Computed values

Ba2ScRuO6 (I4/mmm) | r²SCAN | net magnetic moment μ: 0.0 μ_B/atom
CsMgFeS3 (Cmcm) | r2SCAN+rVV10 | formation energy: -1.2 eV/atom
CuTiCl6 (P-421m) | r2SCAN+U+rVV10 | mass per unit volume: 2.50 g/cm3 | E_compound − E_competing phases: 69 meV atom⁻¹ | electronic density of states at the Fermi level N(E_F): 0.23 per eV per atom
LaIr3B2 (P6/mmm), compare: mixture | GGA-PBE | volume per atom (PBE): 14.06 Å^3/atom | PBE formation energy: -0.633 eV/atom; vs expt.: volume 13.82 Å³/atom (diffraction)
La4CuMn3O12 (P-1) | r²SCAN | mass per unit volume: 6.86 g/cm3 | E_compound − E_competing phases: -14 meV atom⁻¹ | cohesive energy (E_coh): 6.04 eV/atom | electronic density of states at the Fermi level N(E_F): 0.12 per eV per atom
LaEuHf2N4 (R-3m) | r²SCAN | highest magnetic moment on any atom: 6.51 Bohr magnetons | magnetization: 0.00 T | absolute spin polarisation at the Fermi level: 0.0 % | energetic preference for ferromagnetism over the lowest-lying alternative ordering: -6 meV per magnetic atom
BaMgF4 (Cmc21) | r²SCAN | rigidity modulus: 34 GPa | elastic modulus (E): 86 GPa; vs expt.: shear modulus 33.18 GPa (orthorhombic, 293 K, Hill average of single-crystal constants, ultrasonic pulse)
ZnBr2 (R-3m) | r2SCAN+rVV10 | compression modulus: 26 GPa
AlF3 (R-3m) | r²SCAN | net magnetic moment μ: 0.0 μ_B/atom
Li2CaMgN2 (I-42d) | r²SCAN | net magnetic moment μ: 0.0 μ_B/atom
Sr2TiMoO6 (I4/m) | r2SCANh | average volume per atom: 12 Å^3/atom
NaCuMoO4(OH) (Pnma) | r²SCAN | net magnetic moment μ: 0.0 μ_B/atom
Bi3AlTeCl4 (R-3m) | r2SCAN+rVV10 | average volume per atom: 33 Å^3/atom
NdCuGa (Pnma) | GGA-PBE (remark: 4f moments left out) | net magnetic moment μ: 0.0 μ_B/atom
MoRuB (P-62m) | r²SCAN | compression modulus: 320 GPa
Cs3RhF6 (Fm-3m) | r²SCAN | net magnetic moment μ: 0.0 μ_B/atom